Computed values

- BaTiP2O8 (space group #164): r²SCAN+D3(BJ) formation energy -2.98 eV per atom
- LiCaP (space group #194): MACE-MPA-0 (machine-learned potential) formation energy -1.01 eV per atom
- CaVZnF6 (space group #149), keeping the SrVZnF6 lattice: HSE06 hybrid DFT mean distance to the nearest neighbour 2.117 Å, mean distance from the Ca site to its 6 nearest neighbours 2.386 Å
- FeRu3Al4 (space group #123), keeping the FeNi3Al4 lattice: DFT-LDA density of states within about 0.2 eV of the Fermi level 0.754 states/eV per atom, spin polarisation near the Fermi level -9.48 %, largest spin moment on one atom 0.355 μB
- ordered MgMnSi0.5Ge0.5 (space group #74): DFT (PBEsol) (remark: not the ground state) volume 15.4 Å³ per atom
- wurtzite CdTe, external pressure of 2 GPa: HSE06 hybrid DFT (remark: without LO-TO splitting) highest zone-center phonon frequency 154 cm⁻¹ [observed: CdTe (F-43m) at ambient pressure: highest zone-centre phonon 141 cm⁻¹ (Raman scattering)]
- NbFeNiGa (space group I-4m2): r2SCAN meta-GGA computed band gap 0.00 eV
- Ta2Hf5 (space group #139): PET-OMAD-S (machine-learned potential) elastic constant C44 41.01 GPa, Poisson's ratio (Hill average) 0.369, longitudinal speed of sound in a polycrystal 3.070 km/s, transverse speed of sound in a polycrystal 1.398 km/s, elastic Debye temperature 171.5 K
- Sn2GeSi9 (space group #156), uniaxially strained by -1.2% along [0001]: r2SCAN meta-GGA mean transverse strain 0.187 %
- ordered Mg0.5Hg0.5S (space group #8): DFT-LDA computed band gap 1.33 eV
- Zr2MoPt (space group #225): DFT (PBEsol) (remark: without LO-TO splitting) highest zone-center phonon frequency 207 cm⁻¹
- delafossite CuInO2 (space group #166), uniaxially strained by +1% along [0001]: PET-MAD-S 1.6+D3(BJ) (machine-learned potential) mean lattice thermal conductivity at 300 K 16.91 W/(m K), lattice thermal conductivity across the c axis at 300 K 13.90 W/(m K), lattice thermal conductivity along the c axis at 300 K 22.93 W/(m K), mean lattice thermal conductivity at 300 K with a single isotope of each element 17.18 W/(m K)
- Li2AlBSe4 (space group #82): DFT-LDA computed band gap 2.34 eV
- PbSnSSe (space group R3m), at 3 GPa: TASK computed band gap 0.40 eV
- Si6GeCSn4 (space group #5), +2.4% (001) biaxial strain: DFT (PBEsol) lowest optical phonon at the zone centre (negative if imaginary) 62.45 cm⁻¹
- PbMg2ZnSeTe3 (space group #38): HSE06 hybrid DFT (remark: without LO-TO splitting) highest zone-center phonon frequency 221 cm⁻¹
- ordered MgSe0.2Te0.8 (space group #119), -1% (001) biaxial strain: DFT (PBEsol) volume 31.6 Å³ per atom
- VTa (space group P4/nmm): DFT (PBEsol) resistivity at 300 K 27.7 μΩ cm
- TiNbSi (space group #129): MS2 density of states within about 0.2 eV of the Fermi level 0.542 states/eV per atom
- InGa6P7 (space group #160): DFT (PBEsol) volume 20.8 Å³ per atom
- ordered Na0.5Rb0.5BiSe2 (space group #5), keeping the NaRbBi2S4 lattice: DFT (PBEsol) (remark: without LO-TO splitting) highest zone-center phonon frequency 196 cm⁻¹
- HfZrO2 (space group P321): HSE06 hybrid DFT volume 12.6 Å³ per atom
- GeSn4C (space group #8), external pressure of 1.5 GPa: r2SCAN meta-GGA (remark: without LO-TO splitting) highest zone-center phonon frequency 610 cm⁻¹
- ordered Cs0.5Rb0.5Mg0.25Cd0.75P (space group #42): r2SCAN meta-GGA hole mass (harmonic mean over directions) 0.591 m_e, highest zone-centre vibration of the computed cell 278.4 cm⁻¹, energy of mixing from CsRbMg2P2 and CsRbCd2P2 in the P4mm structure -3.493 meV/atom
- Hf3CN2 (space group #139): DFT-LDA density of states within about 0.2 eV of the Fermi level 0.233 states/eV per atom
- Cu3Au-type PtCu3, +1.2% (001) biaxial strain: SevenNet-0 (machine-learned potential) volume 13.0 Å³ per atom
- Fr2LiTl3Cl6 (space group #38): PET-MAD-S 1.6 (machine-learned potential) volume 36.9 Å³ per atom
- Cd3Zn3S5Se (space group #156): DFT (PBEsol) volume 22.4 Å³ per atom
- ordered Ge0.5Sn2.5C (space group #160): r2SCAN meta-GGA (remark: without LO-TO splitting) highest zone-center phonon frequency 663 cm⁻¹
- LaZn3 (space group #59): r²SCAN+SOC formation energy -0.34 eV per atom
- CaAg2Se2 (space group #139): HSE12s computed band gap 1.09 eV
- Cs3AgMoWO8 (space group #156): r2SCAN meta-GGA (remark: doubtful) hole mass (harmonic mean over directions) 5.826 m_e